DFT results

According to r2SCAN+rVV10, Sc2Mg3Ru (P4/mmm) has a shear modulus μ of 37 GPa and an E of 93 GPa.

According to r2SCAN, Li3GdSb2 (P-3m1) has a magnetization M of 0.00 Bohr magnetons per atom.

At the r2SCAN+rVV10 level, ordered GeTe0.2Se0.8 (Cm) shows a theoretical density of 5.60 g cm⁻³, a formation energy with respect to competing phases of 57 meV per atom and an E_coh per atom of 3.51 eV atom⁻¹.

At the r2SCAN level, the strontium tantalum oxide Sr2TaO4 (I4/mmm) shows a magnetization M of 0.00 Bohr magnetons per atom.

According to r2SCAN, MgRh2Te4 (C2/m) has a calculated Eg of 0.00 eV.

At the r2SCAN level, the praseodymium molybdenum carbide Pr2Mo2C3 (P21/c) shows a volume of 16.1 Å³ per atom. In the lab, Pr2Mo2C3 (P21/c) shows a volume of 15.66 Å³/atom (diffraction).

At the r2SCAN level, a (001) slab of yttrium palladium silicide YPd4Si2 (Pnma) shows a work function φ of 3.81 eV.

At the r2SCAN level, the yttrium zirconium nitride Y2Zr2N3 (R-3m) (remark: the magnetic order is undecided) shows a magnetization M of 0.14 Bohr magnetons per atom.

According to HSE06, GeAsSe (Pnna) has a calculated Eg^dir of 2.42 eV and a calculated band gap including spin-orbit coupling of 2.28 eV.

According to r2SCAN+rVV10, carbon at an interstitial site (C(i)) in CuGeAsTe (R3m) (remark: with the framework broken) has an interstitial carbon binding energy of -3.01 eV.

According to r2SCAN, Pd8B (Fm-3m) has a volume of 14.3 Å³ per atom.

At the r2SCAN level, a (013) slab of lanthanum copper silicide La3Cu4Si4 (Immm) shows a work function φ of 3.00 eV.

At the optB86b-vdW level, the actinium hydride AcH3 (Fm-3m) shows a magnetization M of 0.00 Bohr magnetons per atom.

According to r2SCAN+rVV10, the intermetallic Co2Ni5(010) surface (C2/c) has a surface energy of 2.66 J m-2.

According to r2SCAN, Fe2P-type Pt2Ge (P-62m) has a bulk elastic modulus of 191 GPa.

At the r2SCAN level, the intermetallic Ti4V3Mn5(010) surface (Amm2) shows a surface energy of 2.39 J m-2.